First-principles data

Crystal & Space group & Case & Functional & Result & experimental value \\
\hline
orthorhombic SbNbSe4 & #65 & - & r²SCAN & density of states at the Fermi energy 0.277 states/eV per atom & - \\
trigonal InGa5P6 & #156 & strained +1.8% in shear between [1-100] and [11-20] & GGA-PBEsol & directionally averaged hole effective mass (harmonic mean) 0.311 m_0; energy relative to the unstrained structure 1.025 meV atom⁻¹; shear component of the stress tensor 0.871 GPa & - \\
monoclinic HfPbGeSiO8 & #3 & - & GGA-PBE & formation energy -2.02 eV/atom & - \\
YNiAl & P-62m & - & DFT-LDA & electronic DOS in a window of about ±0.2 eV centered on the Fermi energy 0.793 states/eV per atom & - \\
Lu2ScAlO6 & P4/mmm & - & GGA-PBE & ρ 7.611 g/cm3; average distance from each atom to its closest neighbor 2.028 Å; a 3.857 Å; lattice parameter c 7.594 Å; avg. NN distance at the Lu site (12 neighbors) 2.714 Å & - \\
orthorhombic TaNbMo2Ni12 & #25 & -2.25% (001) biaxial strain & DFT-LDA & computed bandgap 0.00 eV & - \\
cubic CaWO3 & #221 & - & rSCAN & computed bandgap 0.00 eV & - \\
hexagonal NiGe & #194 & - & PET-OMat-S (machine-learned potential) & mean atomic volume 14.1 A^3/atom & NiGe (Pnma): volume 13.40 Å³/atom (diffraction) \\